WFePt2 (P4/mmm) | MACE-MPA-0 (machine-learned potential) | volume: 15 Å^3/atom
MgCr5TeSe7 (R3m) | SevenNet-0 (machine-learned potential) | volume: 23 Å^3/atom
K5AuCl4 (C2/m) | DFT (PBEsol) | volume: 32 Å^3/atom
MgFe4Rh5 (P4/mmm) | r2SCAN meta-GGA | volume: 14 Å^3/atom
RbCdInI4Br2 (C2) | HSE06 hybrid DFT | volume: 43 Å^3/atom
Ba4In2TeSe7 (P1) | r2SCAN meta-GGA | volume: 33 Å^3/atom
SnGe4C (Cm) | PET-OMAD-S (machine-learned potential) | volume: 20 Å^3/atom
A-site-ordered perovskite YMn3Al4O12 | HSE06 hybrid DFT (remark: not the ground state) | volume: 9 Å^3/atom
Sc6SiSe3S2 (C2/m) | DFT (PBEsol) | volume: 19 Å^3/atom
Pb2CdTeSe2 (C2) | PET-OMAD-S (machine-learned potential) | volume: 28 Å^3/atom
elpasolite K2NaCrF6 | MACE-MPA-0 (machine-learned potential) | volume: 15 Å^3/atom; vs lab value: volume 14.17 Å³/atom (293 K, diffraction)
IrSb2 (P21/c) | CHGNet 0.3.0 (machine-learned potential) | volume: 23 Å^3/atom